First-principles data

Within PET-MAD-S 1.6 (machine-learned potential), CuPd₂In₃ [P4/mmm] is found to have a shear modulus (VRH average) of 24.36 GPa, a VRH Young's modulus of 67.89 GPa, a c11 of 117.5 GPa, a c12 of 101.1 GPa, a c13 of 98.11 GPa and a c33 of 124.2 GPa. Within DFT (PBEsol), RuRh3Al4 [Pmmm] is found to have a Debye temperature from elastic constants of 547.7 K. Within DFT (r2SCAN), ordered ZnS₀.₂₅Se₀.₇₅ [P4̄3m] is found to have an isotropic average of the lattice thermal conductivity tensor at 300 K of 15.81 W/m-K and a mean κ_lat of the monoisotopic crystal at T = 300 K of 16.49 W/m-K. K₂YO₆Br [Fm3̄m] was studied in SCAN+rVV10, where its average volume per atom equals 12.9 Å3/atom. ordered Mg₀.₂Zn₀.₈Se₀.₄Te₀.₆ [R3m] was studied in DFT (PBEsol), where its formation energy per atom equals -0.59 eV per atom. GaPOS3 [P1] was studied in DFT (r2SCAN), where its longest S–neighbour distance in the first coordination sphere equals 2.286 angstrom. ordered Mg₀.₅Hg₀.₅O [R3̄m] was studied in DFT (r2SCAN) (remark: without LO-TO splitting), where its highest-frequency Γ mode without LO–TO splitting equals 679 cm⁻¹. BaAg2SnS2Se2 [C2] (-2% biaxial strain in the (001) plane) was studied in hybrid DFT (HSE06), where its average volume per atom equals 26.6 Å3/atom. Within DFT (r2SCAN), ordered Si₀.₂₅Sn₀.₇₅O₂ [C2/m] (remark: without LO-TO splitting) is found to have a highest-frequency Γ mode without LO–TO splitting of 807 cm⁻¹. Li₆Ag₂B [Fm3̄m] was studied in DFT (PBEsol), where its formation energy per atom equals 0.22 eV per atom. hexagonal diamond (carbon) was studied in DFT (r2SCAN), where its average volume per atom equals 5.7 Å3/atom. Experiment gives it a volume of 5.56 Å³/atom (diffraction). Within hybrid DFT (HSE06), SrYNO [P4/mmm] (cell parameters taken from CaYNO) is found to have a calculated smallest valence-to-conduction band gap at the same k-point of 1.163 eV. TiVPd2Si4 [P4/mmm] was studied in N12, where its average volume per atom equals 13.5 Å3/atom. Sr5MgO6 [C2/m] (+3% biaxial strain in the (100) plane, other dimensions held) was studied in rigid-ion Morse (force field), where its strain energy equals 14.91 meV/atom and its average in-plane normal stress (+ tensile, − compressive) equals 4.701 GPa. Within DFT (r2SCAN), Zr3Nb3C4 [C2] is found to have a formation energy per atom of -0.69 eV per atom. Within DFT (PBEsol), Ti₂AgIn [P4/mmm] is found to have a formation energy per atom of -0.11 eV per atom. Hg2Zn4TeSSe4 [C2] was studied in hybrid DFT (HSE06), where its calculated energy gap equals 1.28 eV. Fe3GaSi2 [P6/mmm] (-1.6% biaxial strain in the (0001) plane) was studied in HSE03, where its net magnetization equals 0.00 μB per atom. Within PET-OMAD-S (machine-learned potential), In₂SSe₂ [Imm2] is found to have a formation energy per atom of -0.49 eV per atom. hexagonal indium mononitride (ε_[11̄00] = +3%, uniaxial) was studied in DFT (r2SCAN), where its strain averaged over the two transverse directions equals -0.931 %. Within DFT (r2SCAN), Na₂BaS₂ [P3̄m1] is found to have a lattice parameter a of 4.571 angstrom, a unit-cell parameter c of 7.450 angstrom, a crystallographic density D_x of 3.047 g/cm^3 and an average nearest-neighbour interatomic distance of 2.891 angstrom. Within HISS, Ni₂InAuSn₂ [P4̄m2] (remark: without LO-TO splitting) is found to have a highest-frequency Γ mode without LO–TO splitting of 220 cm⁻¹. ordered CrTe₀.₇₅Se₁.₂₅ [R3] was studied in DFT (PBEsol), where its formation energy per atom equals -0.27 eV per atom. VAl₅ [P6₃22] was studied in PET-OMAD-S (machine-learned potential), where its average volume per atom equals 15.0 Å3/atom. ordered CdS₀.₅Se₀.₂₅Te₀.₂₅ [I4̄2m] was studied in Stillinger-Weber (force field), where its average volume per atom equals 27.7 Å3/atom. Within hybrid DFT (HSE06), Cs2TiBr4Cl2 [I4/mmm] is found to have a calculated energy gap of 2.61 eV. Within DFT (PBEsol), ScW₂Si₂ [P4/mbm] is found to have a formation energy per atom of -0.34 eV per atom. ordered In₀.₅Al₂.₅N₂As [R3] (+1.6% (0001) biaxial strain) was studied in GW (G0W0 from r²SCAN), where its calculated energy gap equals 1.98 eV. Hf₂ScN [P6₃/mmc] (cell parameters taken from Hf₂InN) was studied in DFT (r2SCAN), where its average nearest-neighbour interatomic distance equals 2.451 angstrom and its average Sc-site bond length (12 nearest neighbors) equals 3.161 angstrom. In₂Ga₃BP₆ [Pmm2] was studied in GFN1-xTB (tight binding), where its average volume per atom equals 21.6 Å3/atom. Within SevenNet-l3i5 (machine-learned potential), VFe₄AlSi₂ [R3̄m] (remark: without LO-TO splitting) is found to have a highest-frequency Γ mode without LO–TO splitting of 349 cm⁻¹. Ti₃W₂ [R3̄m] was studied in BEEF-vdW, where its mean density of states in a window of roughly ±0.2 eV centred on E_F equals 1.280 states/eV per atom.